Li1 Nb1 O6 Te1 (R3, no. 146), V_{O} defect | the study of a defect in HSE06 (with r2SCAN's lattice and size correction) | HSE06 donor ionization energy 1.69 eV | depth of the deepest anion vacancy level from the nearest band edge (HSE06) 1.69 eV
As3 Bi1 O6 (P2₁2₁2₁, no. 19) | HSE06 | calculated Eg (direct) 3.52 eV
Sb1 Te5 (C222₁, no. 20) | r2SCAN+rVV10 | formation energy from the elements 0.0 eV atom⁻¹
Br2 Pb1 (P-3m1, no. 164) | HSE06+D3 | cell volume per atom 34 Å³ per atom [experiment: Br2 Pb1 (Pnma): volume = 30.32 Å³/atom (diffraction)]